Simulation summary

Within SevenNet-0 (machine-learned potential), Sn₃ZrO₆ (P4/mmm, #123) (remark: without LO-TO splitting) is found to have a top zone-centre optical mode of 738 1/cm. Within PBEsol, M'-TaYO₄ is found to have a m_h* (harmonic average over directions) of 1.832 m_e. Within PBE, CoAgZn2 (P4/mmm) (+0.5% biaxial strain in the (001) plane) is found to have a min. optical phonon freq. at Γ (imag. as negative) of 92.41 1/cm. beta-Sn (uniaxial [110] strain of -2.4%, laterally clamped) was studied in MS2, where its DOS near E_F (about ±0.2 eV) equals 0.477 states/eV per atom and its average Fermi velocity equals 12.72 10⁵ m/s. PtSn₃S₈ (R3̄m, #166) ((0001) plane strained biaxially by +1.6%) was studied in PBE, where its V/N equals 24.4 Å³ per atom. Within SevenNet-0 (machine-learned potential), Zn₃Cd₂MgO₆ (C222, #21) is found to have a bulk modulus of 115 GPa. Measurements on Ni (Fm-3m) find a volume of 10.94 Å³/atom (293 K, diffraction). Within PBEsol, Ni (Fm3̄m, #225) is found to have a V/N of 10.4 Å³ per atom. K2SnCl6 (P21/c) was studied in PBE, where its energy difference ΔE with respect to the Fm3̄m phase equals -13.62 meV atom⁻¹.